## NiCu4, film with its surfaces parallel to the (001) planes, thickness ≈ 11 Å, indexed as {311} in the underlying cubic cell
BLYP results
electronic density of states near the Fermi level (within about 0.2 eV): 0.480 states/eV per atom

## TaSn3Se8 (space group C2/m, monoclinic)
r²SCAN+rVV10 results
remark: doubtful: it includes the strain energy of another functional's geometry
ΔH_f: -0.5 eV atom⁻¹

## Ti2RuAl3 (space group I-4m2), Ge substituting for Al (next to 6 Al and 6 Ti), 8.33% Ge
WC results
electronic density of states near the Fermi level (within about 0.4 eV): 0.539 states/eV per atom

## ordered Cd0.5Zn0.5O (space group Cm, monoclinic), neutral V(Zn) defect, biaxial ε_∥ = +3%, (10-10) plane in the ordered lattice's basis, cell size 36 atoms, μ_i at pure-element values
r2SCAN meta-GGA results
E_f: 5.8 eV

## CuSnO2 (space group I4mm, tetragonal), (100)-oriented surface, 3.8 Å slab
DFT (PBEsol) results
E_surf: 0.4 J m⁻²

## Na2Pt (space group Cmcm, orthorhombic), Ag(Pt) defect, (10-10)-oriented, in-plane biaxial strain of +1.5%, 1 of 8 sites doped
DFT (PBE) results
ΔE_sub: -0.2 eV

## BiSb3Te6 (space group Cm, monoclinic)
PBE+D3(BJ) results
ΔH_f: -0.2 eV atom⁻¹

## GeSb2Se2Te2 (space group R-3m, rhombohedral), As(Se) defect, 1 of 8 replaced
DFT (PBEsol) results
length of lattice vector a: 4.096 Å
c-axis lattice parameter: 37.93 Å
average nearest-neighbor distance at the 6-coordinate dopant site: 2.871 Å
relative change in volume per atom: -0.560 %

## Hf3Ge2 (space group P4/mbm, tetragonal), (100)-oriented surface, 14.2 Å slab
r2SCAN meta-GGA results
electron work function: 3.9 eV

## SrZrO3 (space group P4/mbm)
WC results
remark: doubtful: it includes the strain energy of another functional's geometry
ΔH_f: -3.4 eV atom⁻¹
experiment: SrZrO3 (Pnma): formation enthalpy = -1767.3 kJ/mol (298 K)

## Bi3SbTe6 (space group Pm), sheet, 2 layers
PBE+D3 results
calculated smallest direct gap: 0.548 eV

## Sc2Ni2SnTe (space group R3m, rhombohedral), neutral H(i) defect, supercell size: 24 atoms, reference: pure elements
DFT (PBEsol) results
E_f: 0.4 eV

## GaP, (110)-oriented surface, 3.8 Å slab
HSE06 hybrid DFT results
CBM depth below vacuum: 3.5 eV
experiment: electron affinity = 3.45 eV (single crystal, (110) face, cleaved surface, approximate preliminary value, photoemission)

## monoclinic ZrO2 (space group P21/c)
HSE06 hybrid DFT results
calculated largest energy gap near the Fermi level: 5.208 eV
calculated ε(lowest unoccupied) − ε(highest occupied): 5.208 eV
experiment: band gap = 5.3 eV

## rock-salt PbTe (space group Fm-3m, cubic), (001)-oriented surface, 12.9 Å slab
LAK results
remark: doubtful: the k-points may have missed a band edge, or a crossing of bands
CBM depth below vacuum: 3.1 eV
experiment: PbTe (Fm-3m): electron affinity = 4.6 eV (photoemission)

## ordered Si0.5Ge0.5 (space group Pmna, orthorhombic)
DFT-LDA results
remark: doubtful: it includes the strain energy of another functional's geometry
ΔH_f: 0.0 eV atom⁻¹